{"formula": "Gd2CuO4", "sg": "I4/mmm", "xc": "revPBE+D3", "volume [A^3/atom]": 12.7, "expt.": "volume = 12.75 Å³/atom (diffraction)"}
{"formula": "Mn5Si3-type Zr5Si3", "sg": "P63/mcm", "xc": "RPBE", "volume [A^3/atom]": 19.7, "expt.": "volume = 18.71 Å³/atom (diffraction)"}
{"formula": "hexagonal CeCo₃B₂", "sg": "P6/mmm", "xc": "DFT (PBE)", "longitudinal sound speed [km/s]": 6.54, "transverse sound velocity [km/s]": 3.67, "Debye temperature [K]": 544, "expt.": "Debye temperature = 505 K (calorimetric, T^3 term of low-temperature specific heat)"}
{"formula": "hexagonal Ce₇Ni₃", "sg": "P6₃mc", "xc": "DFT (PBEsol)", "remark": "it relaxed far from the starting structure", "m_spin(Ce) [μB]": 0.00}
{"formula": "awaruite (FeNi₃)", "xc": "LAK", "net magnetization [μB per atom]": 1.42, "expt.": "saturation moment per atom = 1.183 μB (magnetic induction)"}
{"formula": "L10 FePt", "sg": "P4/mmm", "xc": "MS2", "volume [A^3/atom]": 13.5, "expt.": "volume = 13.80 Å³/atom (diffraction)"}
{"formula": "Ba6BiB3S12", "sg": "P21/c", "xc": "rev-vdW-DF2", "ΔEf [eV/atom]": -1.52}
{"formula": "melilite-type Sr₂MgSi₂O₇", "xc": "PBE0", "calculated electronic band gap [eV]": 7.05, "expt.": "optical gap = 7.0 eV (roughly, between 10 K and room temperature, from the excitation spectra of Eu²⁺)"}
{"formula": "hcp Ru", "sg": "P63/mmc", "xc": "r2SCAN+D4", "cell length a [Å]": 2.699, "length of lattice vector c [Å]": 4.255, "expt.": "a = 2.706 Å (hexagonal close-packed)"}
{"formula": "HfGeO4", "sg": "I41/a", "xc": "LAK", "elastic stiffness constant C33 [GPa]": 327, "elastic stiffness constant C44 [GPa]": 78.3, "elastic stiffness constant C66 [GPa]": 119}
{"formula": "monoclinic Ba₂CuTeO₆", "sg": "C2/m", "xc": "r2SCAN+D3", "m_spin(Cu) [μB]": 0.65}
{"formula": "tetragonal LaCoGe₃", "sg": "I4mm", "xc": "r2SCAN+D4", "volume [A^3/atom]": 18.4, "expt.": "volume = 18.67 Å³/atom (diffraction)"}
{"formula": "α-quartz GeO₂", "sg": "P3₁21", "xc": "vdW-DF2", "cell length a [Å]": 5.096, "length of lattice vector c [Å]": 5.838, "expt.": "a = 4.972, c = 5.684 Å (trigonal, C8 type)"}
{"formula": "strontianite (SrCO3)", "sg": "Pnma", "xc": "optB88-vdW", "isotropic shear modulus [GPa]": 31.8, "isotropic Young's modulus [GPa]": 82.1, "ν (polycrystalline)": 0.289, "elastic stiffness constant C11 [GPa]": 76.1, "elastic stiffness constant C12 [GPa]": 34.7, "elastic stiffness constant C13 [GPa]": 45.5, "expt.": "shear modulus = 31 GPa (Brillouin scattering)"}
{"formula": "cubic LiH", "sg": "Fm3̄m", "xc": "rev-vdW-DF2", "elastic stiffness constant C33 [GPa]": 81.5, "elastic stiffness constant C44 [GPa]": 49.7, "elastic stiffness constant C66 [GPa]": 49.7, "expt.": "C44 = 45.9 GPa (single crystal, 298 K, 7Li isotope, adiabatic)"}
{"formula": "Sm2O3", "sg": "C2/m", "case": "on the r2SCAN structure", "xc": "RPA", "ΔEf [eV/atom]": -3.70, "expt.": "formation enthalpy = -3.763 eV/atom (monoclinic, 298.15 K)"}
{"formula": "monoclinic HfO₂", "sg": "P2₁/c", "xc": "PBE0", "calculated direct band gap [eV]": 6.55, "expt.": "smallest direct gap = 5.61 eV (monoclinic, powder, 300 K, diffuse reflectance)"}
{"formula": "sulvanite Cu₃NbSe₄", "xc": "r2SCAN+rVV10", "cell length a [Å]": 5.612, "expt.": "a = 5.654 Å (powder)"}
{"formula": "Heusler Co₂FeSi", "xc": "PBE+D3", "net magnetization [μB per atom]": 1.34, "expt.": "saturation moment per atom = 1.48 μB (1.8 K, SQUID magnetometry)"}
{"formula": "MnP-type IrSi", "sg": "Pnma", "xc": "DFT-LDA", "ΔEf [eV/atom]": -0.73, "expt.": "formation enthalpy = -128.8 kJ/mol, or -0.6675 eV/atom (powder, high-temperature direct synthesis calorimetry)"}
{"formula": "Zn2Te3O8", "sg": "C2/c", "xc": "revPBE+D3", "cell length a [Å]": 12.604, "lattice parameter b [Å]": 5.221, "length of lattice vector c [Å]": 11.804, "unit-cell angle β [°]": 99.65, "expt.": "a = 12.681, b = 5.2, c = 11.786 Å (single crystal, single-crystal X-ray diffraction, on the paper's own axes)"}
{"formula": "orthorhombic Ba₂YInTe₅", "sg": "Cmc2₁", "xc": "r2SCAN meta-GGA", "calculated electronic band gap [eV]": 1.12, "expt.": "band gap = 1.36 eV (powder, diffuse reflectance)"}
{"formula": "monoclinic TaNi₃", "xc": "r2SCAN+rVV10", "volume [A^3/atom]": 11.9, "expt.": "TaNi3 (Pmmn): volume = 12.22 Å³/atom (diffraction)"}
{"formula": "V2GeC", "sg": "P63/mmc", "xc": "optB88-vdW", "isotropic shear modulus [GPa]": 99.2, "isotropic Young's modulus [GPa]": 251, "ν (polycrystalline)": 0.268, "elastic stiffness constant C11 [GPa]": 284, "elastic stiffness constant C12 [GPa]": 123, "elastic stiffness constant C13 [GPa]": 134}